Simulation summary

When monoclinic Sc3HfZr2Ni6 in C2/m is calculated with GGA-PBEsol, the average volume per atom is 16 A^3/atom. We ran r2SCAN meta-GGA on cubic BeO in Fm-3m and found that its density is 3.505 g/cm³, its nearest-neighbor distance averaged over all atoms is 1.810 Å, its length of lattice vector a is 3.619 Å and its mean Be-site bond distance (CN = 6) is 1.810 Å. Experimentally, BeO (wurtzite, P63mc) has a density of 3.02 g/cm³ (ceramic, 298 K). When cubic ZrSiO4 in F-43m is calculated with r2SCAN meta-GGA (remark: without LO-TO splitting), the highest phonon wavenumber at q = 0 (without LO–TO splitting) is 1071 cm-1. Experimentally, ZrSiO4 (zircon, tetragonal, I41/amd) has a highest zone-centre phonon of 1008 cm⁻¹ (Raman spectroscopy). We ran GGA-PBEsol on tetragonal HfTiIn in P4/nmm (in the unit cell of HfZrIn) and found that its density of states N(E) averaged over approximately EF ± 0.2 eV is 1.016 states/eV per atom. When tetragonal Al4AuCu in I422 is calculated with HSE06 hybrid DFT, the average volume per atom is 16 A^3/atom. We ran HSE06 hybrid DFT on cubic IrAg7 in Fm-3m (+1.5% isotropic strain within the (001) plane) and found that its calculated Eg is 0.0 eV. When orthorhombic P2O in Pnma is calculated with TASK, the calculated Eg is 0.0 eV. When monoclinic Ta2WO8 in Cm (+0.75% isotropic strain within the (001) plane) is calculated with GGA-PBEsol (remark: without LO-TO splitting), the highest phonon wavenumber at q = 0 (without LO–TO splitting) is 951 cm-1. We ran r2SCAN meta-GGA on rhombohedral BaScSe2 in R-3m and found that its lowest optical phonon frequency at Γ (imaginary shown as negative) is 103.2 cm-1, its phonon-limited basal-plane resistivity at 300 K is 26.26 μΩ cm, its c-axis electron-phonon resistivity at 300 K is 28.82 μΩ cm, its total EPC strength λ is 0.287 and its electronic mean free path at T = 300 K is 7.235 nm. When Ca3Zn3BiSb2H3 in R3 is calculated with DFT-LDA, the conduction-band effective mass is 0.22 m0. We ran GGA-PBEsol on cubic Rb4HCl3 in Pm-3m and found that its longitudinal wave velocity of the polycrystalline aggregate is 3.128 km/s, its transverse sound velocity vt of the polycrystalline aggregate is 1.745 km/s and its Debye temperature from elastic wave velocities is 179.0 K. We ran GGA-PBEsol on trigonal SrIn2H2 in P-3m1 and found that its density is 5.655 g/cm³, its nearest-neighbor distance averaged over all atoms is 2.065 Å, its length of lattice vector a is 4.775 Å, its lattice parameter c is 4.747 Å and its In-site bond distance averaged over the first neighbor shell is 1.889 Å. We ran PBEsol+D3(BJ) on monoclinic SiSSe in Cc and found that its calculated Eg is 2.7 eV. We ran r2SCAN meta-GGA on tetragonal ordered Mg0.5Hg0.5S in P-4m2 (-3% axial strain in the [100] direction) and found that its calculated Eg is 1.4 eV. When cubic Y4N3 in Pm-3m is calculated with HSE06 hybrid DFT, the average volume per atom is 17 A^3/atom. We ran WC on rhombohedral CuGe4SSe4 in R3m (remark: doubtful: it includes the strain energy of another functional's geometry) and found that its enthalpy of formation is -0.2 eV per atom. When Sc2ZrO in Cmmm is calculated with SevenNet-0 (machine-learned potential) (remark: doubtful: it relaxed to a cell whose proportions differ from the given one's by over 8%; without LO-TO splitting), the highest phonon wavenumber at q = 0 (without LO–TO splitting) is 374 cm-1. We ran DD-r²SCANH on CaGaAlS4 in P4/nbm and found that its calculated Eg is 4.2 eV. When rhombohedral ZnIn2SnO6 in R-3 is calculated with GGA-PBEsol, the bulk modulus is 136 GPa. When tetragonal PdNiGe in P4/nmm is calculated with SevenNet-0 (machine-learned potential), the enthalpy of formation is -0.5 eV per atom. When rhombohedral GaAl3P2As2 in R3m (in the unit cell of GaAl3P2Sb2) is calculated with SevenNet-0 (machine-learned potential) (remark: without LO-TO splitting), the highest phonon wavenumber at q = 0 (without LO–TO splitting) is 350 cm-1. When tetragonal NaLiS in P4/nmm is calculated with GGA-PBEsol, the average volume per atom is 17 A^3/atom. When monoclinic BaSrAu4Ag2Zn4 in C2/m (at a pressure of 1.5 GPa) is calculated with GGA-PBEsol (remark: without LO-TO splitting), the highest phonon wavenumber at q = 0 (without LO–TO splitting) is 189 cm-1. When ScAl5N6 in P-4m2 (-1.6% biaxial strain in the (110) plane) is calculated with GW (G0W0 from r²SCAN) (remark: doubtful: the step to a band edge, which was taken from another method's bands, may not hold here), the calculated Eg is 4.1 eV.